First-principles data

## Y3N2Cl (P63/mmc)
r2SCAN results
compression modulus: 104 GPa

## YSb3S6 (Pmn21)
r2SCAN results
compression modulus: 23 GPa

## PON (phosphoryl nitride) (I-43m)
r2SCAN results
compression modulus: 14 GPa
measured: PON (cristobalite-type, I-42d): bulk modulus 80 GPa (298 K, rough Birch-Murnaghan fit to all P-V data, including above the 12-20 GPa transition, synchrotron X-ray diffraction compression)

## Pa2Fe3Co (Pmna)
r2SCAN results
compression modulus: 133 GPa

## Pr4InTe3 (Pm-3m)
r2SCAN+rVV10 results
compression modulus: 60 GPa

## CrB2 (chromium diboride) (R-3m)
r2SCAN results
compression modulus: 278 GPa
measured: CrB2 (P6/mmm): bulk modulus 228 GPa

## LiMgCoNiGe2 (P4mm)
r2SCAN results
compression modulus: 79 GPa

## Nb3W (Pmma)
r2SCAN results
compression modulus: 205 GPa

## FeSb2O(CO2)F11 (P1)
r2SCAN+U+rVV10 results
compression modulus: 16 GPa

## Co3CuAl4Si2 (P-3m1)
r2SCAN results
compression modulus: 165 GPa

## ordered ScIrGe0.5Si0.5 (Pmc21)
r2SCAN results
compression modulus: 172 GPa

## BeAlSnP3 (Imm2)
r2SCAN results
compression modulus: 82 GPa

## ScTi4ZnB4N (Pmmm)
r2SCAN results
compression modulus: 196 GPa

## ScRe2B4 (Immm)
r2SCAN results
compression modulus: 287 GPa

## Ba2PbTiO6 (Pmc21)
r2SCAN results
compression modulus: 112 GPa

## TlCuCd2Sb2Se4S2 (I-4)
r2SCAN results
compression modulus: 26 GPa

## ScHf2TiN4 (Cmmm)
PBEsol results
compression modulus: 270 GPa

## MgVSiO4 (Imma)
r2SCAN+U results
compression modulus: 179 GPa

## Na2Co2PtTe6 (P-31m)
r2SCAN results
compression modulus: 39 GPa

## Nb9PS8 (P-6m2)
r2SCAN results
compression modulus: 189 GPa

## InOBr (indium oxide bromide) (I4/m)
r2SCAN+rVV10 results
compression modulus: 58 GPa

## stannite Ag2CdGeSe4 (I-42m)
r2SCAN results
compression modulus: 53 GPa

## Mg3Zr12N16 (Im-3m)
r2SCAN results
compression modulus: 243 GPa

## CuHg3O4 (P21/c)
r2SCAN+U results
compression modulus: 62 GPa